Simulation summary

CuAl2-type FeGe2, uniaxial strain ∥ [100]: +3%, transverse dimensions constant by PBEsol -> spin polarisation near the Fermi level -17.69 %, largest on-site spin moment 1.259 μ_B, E_strain 10.93 meV atom⁻¹, stress along the uniaxial loading direction (positive for tension) 8.242 GPa; vs observed: unstrained FeGe2 (I4/mcm): ordered moment = 1 μB (for Fe, 4.2 K, approximate)
NScTi2 (P63/mmc, hexagonal), in the unit cell of Zr2ScN by PBEsol -> spin polarisation near the Fermi level -2.00 %, largest on-site spin moment 0.324 μ_B
Ce2CuRuSi2 (P-4m2, tetragonal) by PBEsol -> spin polarisation near the Fermi level 37.66 %, largest on-site spin moment 0.395 μ_B
FeHf3Ir2 (P4/mmm, tetragonal), (001) biaxial strain, ε = +2.4% by LDA -> spin polarisation near the Fermi level 26.37 %, largest on-site spin moment 0.882 μ_B
FePd12Pt3 (P4/mmm, tetragonal), in the unit cell of FePt3Ni12 by PBEsol -> spin polarisation near the Fermi level -3.41 %
Er2In2La2O (I4/mmm, tetragonal) by HSEsol -> spin polarisation near the Fermi level -15.24 %, largest on-site spin moment 2.995 μ_B
Ag2AlTi (P4/mmm, tetragonal) by HSE12 (remark: doubtful) -> spin polarisation near the Fermi level 5.24 %, elastic stiffness constant C12 57.74 GPa
Al4Ce2PdPt5 (Cmmm, orthorhombic), in the unit cell of Ca2PdPt5Al4 by r²SCAN -> spin polarisation near the Fermi level 52.14 %, largest on-site spin moment 0.998 μ_B
TaNi7 (Fm-3m), +3% uniaxial strain along [110], other dimensions held by r2SCAN-L (remark: doubtful) -> spin polarisation near the Fermi level -58.44 %, largest on-site spin moment 0.857 μ_B
BiCu3O4 (P63/mmc, hexagonal) by rev-vdW-DF2 (remark: doubtful) -> spin polarisation near the Fermi level -29.99 %
CuF5Fr2 (P4/mmm, tetragonal) by PBEsol -> spin polarisation near the Fermi level 80.67 %, largest on-site spin moment 0.559 μ_B
CuF6Sn (P-31c, trigonal) by LDA+U -> spin polarisation near the Fermi level -100 %, largest on-site spin moment 0.747 μ_B
CsF6RuTl (F-43m, cubic) by SOGGA11 -> spin polarisation near the Fermi level -100 %, largest on-site spin moment 1.509 μ_B
BiErZr (P4/nmm, tetragonal) by HSE06 -> spin polarisation near the Fermi level -79.62 %, largest on-site spin moment 2.255 μ_B
MnFe3Pd3Ni (Pmm2) by PBEsol -> spin polarisation near the Fermi level -54.30 %, largest on-site spin moment 3.420 μ_B
Co2Cu2Ti3 (I4/mmm, tetragonal), under 3 GPa by r²SCAN -> spin polarisation near the Fermi level -26.06 %, largest on-site spin moment 1.329 μ_B
Fe4Ga5Si3 (C2) by PBEsol -> spin polarisation near the Fermi level -15.96 %, largest on-site spin moment 0.671 μ_B
In3O6Sn2Ti (C2/c, monoclinic) by PBEsol (remark: doubtful) -> spin polarisation near the Fermi level 2.34 %, largest on-site spin moment 0.315 μ_B
Ge2Ni2Np (P4/mmm, tetragonal), uniaxially strained by +1.5% along [001] by HSE06 -> spin polarisation near the Fermi level -12.17 %, largest on-site spin moment 3.247 μ_B
Co2Cu5Ni5 (C2/m, monoclinic), (001) biaxial strain, ε = +0.75% by HSE06 -> spin polarisation near the Fermi level -17.13 %, largest on-site spin moment 2.224 μ_B
AuCeGe (P63mc, hexagonal) by mBEEF -> spin polarisation near the Fermi level 89.73 %, largest on-site spin moment 0.934 μ_B; vs observed: ordered moment = 1.05 μB (for Ce, 1.5 K, neutron powder diffraction)
AsMnORh (Pmmn, orthorhombic), spin-parallel state by GAM (remark: doubtful) -> spin polarisation near the Fermi level 35.78 %
Ba2NiOsO6 (Fm-3m) by PBEsol -> spin polarisation near the Fermi level 66.06 %
Br5Rb2V (I4mm, tetragonal), uniaxial strain ∥ [001]: -2.4%, transverse dimensions constant by mBEEF -> spin polarisation near the Fermi level 100 %, largest on-site spin moment 2.064 μ_B